When Be substituting for Al (next to 1 N) in Al6C3N2 [R-3m] (1 in 24) is calculated with r2SCAN+D3(BJ)-ATM, the substitution energy is 0.0 eV.

We ran LAK on PdPtBa2 [P2_1/m] (remark: doubtful: it includes the strain energy of another functional's geometry) and found that its formation energy is -0.8 eV/atom.

When Sb_Si in monoclinic Cu2SiS3 [Cc] (25% Sb-doped) is calculated with r2SCAN, the calculated widest gap near the Fermi level is 1.614 eV and the calculated gap between filled and empty levels is 0.000 eV. Experimentally, undoped Cu2SiS3 (Cc) has a band gap of 2.56 eV (powder).

When Co_Hf in rock salt HfN [Fm-3m] (1-in-16 replacement) is calculated with r2SCAN-L, the density of states within about 0.4 eV of the Fermi level is 0.445 states/eV per atom.

When alpha-Sn is calculated with HISS, the density of states within about 0.4 eV of the Fermi level is 0.025 states/eV per atom.

We ran PBEsol on ZnSr2Sb2 [Cmc2_1] and found that its formation energy is -0.8 eV/atom.

We ran r2SCAN on the CsCl-type CdLu (110) surface (7.7 Å thin film) and found that its density of states within about 0.2 eV of the Fermi level is 0.867 states/eV per atom.

When the Sn2Sc6O (111) surface [Fm-3m] (5.1 Å thin film) is calculated with HSE06, the calculated band gap is 0.0 eV.

When the D03 Fe3Ge (110) surface (8.0 Å thin film) is calculated with BEEF-vdW, the density of states within about 0.2 eV of the Fermi level is 0.942 states/eV per atom, the spin polarisation near the Fermi level is -35.90 % and the largest spin moment on one atom is 2.654 μB.

When Co3Fe2Pt4Mn [P2/m] is calculated with r2SCAN (remark: doubtful: it includes the strain energy of another functional's geometry), the formation energy is -0.2 eV/atom.

We ran SevenNet-l3i5 (machine-learned potential) on RuSr2LiO6 [I4/m] and found that its bulk modulus is 99 GPa.

When Li_i^0 in TiZrPb2O6 [P4mm] (30-atom supercell, elemental reference states) is calculated with r2SCAN, the formation energy is -0.2 eV.

We ran PBEsol+DMFT on AlFe4W [F-43m] and found that its largest lasting moment of a d shell in the paramagnet is 0.867 μB and its largest instantaneous moment of a d shell is 1.976 μB.

When the Al5Ru6Ti (010) surface [Cmmm] (6.3 Å thin film) is calculated with r2SCAN, the surface energy is 2.4 J/m2.

We ran r2SCAN on Al2Zr6P [P-62m] and found that its density of states within about 0.4 eV of the Fermi level is 0.912 states/eV per atom, its shear modulus (Hill average) is 60.18 GPa, its Young's modulus (Hill average) is 154.5 GPa, its elastic constant C11 is 196.3 GPa, its elastic constant C12 is 58.69 GPa and its elastic constant C13 is 100.5 GPa.

We ran LDA on V_N^0 in Al2InNP2 [I-4m2] (30-atom supercell, elemental reference states) (remark: doubtful: it includes the strain energy of another functional's geometry) and found that its formation energy is 3.2 eV.

When Cl_O in Sc2BaO4 [I4_1/amd] (1-in-16 replacement) is calculated with HSE06, the mean distance from the doped site to its 7 nearest neighbours is 2.894 Å and the change in volume per atom is 4.822 %.

We ran HSE06 on In substituting for Zn in ZnN6 [P1] (1 in 4) and found that its calculated widest gap near the Fermi level is 2.000 eV, its calculated gap between filled and empty levels is 1.305 eV, its net spin moment of the cell is 1 μB and its largest spin moment on one atom is 0.211 μB.

When Sc2STe2 [Cm] is calculated with LDA, the formation energy is -1.4 eV/atom.

When the GaB4As5 (100) surface [Imm2] (5.2 Å thin film) is calculated with LAK, the electron affinity is 5.5 eV.

When a thin (111)-oriented layer of Tl3Sr (about 8 Å thick, with lanthanum in place of the outermost strontium) is calculated with r2SCAN, the work function is 3.4 eV.

We ran r2SCAN+D3(BJ) on Li_i^0 in AlGaTeSe [P3m1] (48-atom supercell, elemental reference states) and found that its formation energy is -0.1 eV.

When Sb_Pd in NiPdGe [P4/nmm] (1-in-8 replacement) is calculated with LAK (remark: doubtful: it includes the strain energy of another functional's geometry), the substitution energy is 3.2 eV.

We ran LDA on Se_Te^0 in AgLaSeTe [P2_1/c] (32-atom simulation cell) and found that its calculated widest gap near the Fermi level is 0.615 eV and its calculated gap between filled and empty levels is 0.615 eV.